DFT results

NaAgI6 [P-1], +0.75% biaxial strain in the (001) plane; LC-ωPBE (remark: doubtful: it relaxed to a cell whose proportions differ from the given one's by over 8%); theoretical minimum direct band gap 5.469 eV; E(ε) − E(0) 0.191 meV per atom; average in-plane stress (σ_xx + σ_yy)/2 (tensile > 0) 0.090 GPa
Ga₂BPAs₂ [Imm2], under biaxial strain of +3% in the (001) plane, other dimensions fixed; SOGGA11-X; theoretical minimum direct band gap 3.108 eV
tin(II) bromide [Pnma], under uniaxial strain of +3% in the [001] direction; evGW@r2SCAN; theoretical minimum direct band gap 3.786 eV [observed: unstrained SnBr2 (Pnma): band gap = 3.4 eV (powder, 300 K, diffuse reflectance)]
HfZr2TiO8 [C222]; HSE06; theoretical minimum direct band gap 4.554 eV
InGa₃Al₄As₈ [R3m], using the InGa₃Al₄P₈ cell parameters; HSE06; theoretical minimum direct band gap 1.953 eV
Cs₃RhF₆ [C2/m], under uniaxial strain of -2% in the [010] direction; HSE06; theoretical minimum direct band gap 4.693 eV
HfSn₂S₄Se₂ [Cm]; CAM-B3LYP; theoretical minimum direct band gap 4.602 eV
RbScTe₂ [R-3m]; PBEsol; theoretical minimum direct band gap 1.272 eV
BeMg₂Se₂Te [P3m1]; PBEsol; theoretical minimum direct band gap 2.217 eV
TiSn2S3Se3 [R3], +2% uniaxial strain along [11-20]; r2SCAN+rVV10; theoretical minimum direct band gap 0.777 eV
Au₂I₄BrCl [Pm], using the Cu₂I₄BrCl cell parameters; HSE06; theoretical minimum direct band gap 1.867 eV
Na₃Sc₃Ga₂N₆ [P-6], under biaxial strain of +1.6% in the (0001) plane, other dimensions fixed; HSE06; theoretical minimum direct band gap 1.054 eV
SiGeS₄ [I-4]; LDA; theoretical minimum direct band gap 2.601 eV
HgGaCl₄ [P-1], under uniaxial strain of +1.2% in the [100] direction; SCAN+rVV10; theoretical minimum direct band gap 3.289 eV
calcium zirconium selenide [Pnma]; TASK; theoretical minimum direct band gap 1.060 eV
Sr2TeSeV4O16 [C2/m], at 1.5 GPa; r²SCAN; theoretical minimum direct band gap 1.650 eV
In4AlAs5 [Cm]; HSE06; theoretical minimum direct band gap 0.840 eV
Mg3TeSe2 [Immm]; OFR2; theoretical minimum direct band gap 1.155 eV
Cs2SF2Br4 [I4/mmm]; DD-r2SCANH; theoretical minimum direct band gap 3.632 eV
Zr2Hf2S7Se [Cm]; HSE06; theoretical minimum direct band gap 1.147 eV
LuInS3 [Cmc21], on the lattice of ScInS3; r²SCAN; theoretical minimum direct band gap 2.353 eV
Cs2InH5 [P4/mmm], +2% uniaxial strain along [110]; mTASK (remark: doubtful: the differences between the cells may be largely numerical noise or rounding); theoretical minimum direct band gap 5.019 eV
C₁₂H₁₀Cl₂ZnN₂O₄ [P-1], under uniaxial strain of -3% in the [100] direction; MS1; theoretical minimum direct band gap 2.997 eV
rhombohedral LaGaO3 [R-3c], +1.8% shear strain between [0001] and [1-100]; r2SCANh; theoretical minimum direct band gap 5.466 eV [observed: unstrained LaGaO3 (Pnma): band gap = 4.4 eV]